Calculations on a (112̄0)-oriented surface of layered LiCoO₂ (8.5 Å thick) with DFT-r2SCAN yield an E_vac − E_VBM of 4.72 eV.
With DFT-r2SCAN, we obtain for a (010)-oriented surface of orthorhombic magnesium cadmium oxide MgCd₃O₄ (Amm2, no. 38) (4.3 Å thick) a ⟨dNN⟩ of 2.046 Å, a geometric slab thickness excluding atomic radii of 3.202 Å and a separation of the closest pair of atoms of 1.915 Å.
Calculations on a (101̄0)-oriented surface of trigonal HfNb₂CN₂ (P3̄m1, no. 164) (10.9 Å thick) with DFT-PBEsol yield a γ_surf of 2.60 J/m^2.
Calculations on rhombohedral HfZr₃CN₃ (R3m, no. 160) with DFT-r2SCAN yield a lattice parameter a of 3.252 Å and a unit-cell edge length c of 31.95 Å.
Calculations on an isolated sheet of monoclinic SnPtS₂Se₂ (Pm, no. 6) (2-layer stack) with HSE06@PBE (remark: doubtful) yield an E_vac − E_VBM of 5.81 eV.
Calculations on the (010) surface of GeSiO4 (Cmmm) (6.2 Å film) with rev-vdW-DF2 yield an E_vac − E_VBM of 8.21 eV.
With PET-OMat-S (machine-learned potential), we obtain for C40 TaGe₂ an atomic volume of 16.5 Å^3/atom. Measurements on it find a volume of 15.79 Å³/atom (diffraction).
With DFT-PBE, we obtain for Pt9Ga2Sn (P-3m1) a density of states within about 0.4 eV of the Fermi energy of 0.485 states/eV per atom.